Computed values

compound	space group	system	theory	result	experimental value
K4H3F	I4/mmm	at 3 GPa	PET-MAD-S 1.6 (machine-learned potential)	volume 19 Å³ per atom	-
MoPt2	Immm	-3% uniaxial strain along [010], other dimensions held	HSE06	density of states within about 0.2 eV of the Fermi level 0.459 states/eV per atom; mean Fermi velocity 6.612 10⁵ m/s; energy relative to the unstrained cell 20.88 meV/atom; uniaxial stress, positive in tension -15.56 GPa	-
ScAl5N6	P3m1	+1.5% biaxial strain in the (0001) plane	r2SCAN	lowest optical phonon at the zone centre (negative if imaginary) 95.72 cm⁻¹; mean lattice thermal conductivity at 300 K 93.56 W/(m K); lattice thermal conductivity across the c axis at 300 K 121.3 W/(m K); mean lattice thermal conductivity at 300 K with a single isotope of each element 93.63 W/(m K)	-
SnI2	P3m1	+2.25% shear strain between [0001] and [1-100]	LDA	calculated smallest direct gap 1.602 eV	SnI2 (layered 2H-PbI2 type (1T) monolayer, P-3m1): band gap = 2.94 eV (monolayer, film, scanning tunnelling spectroscopy)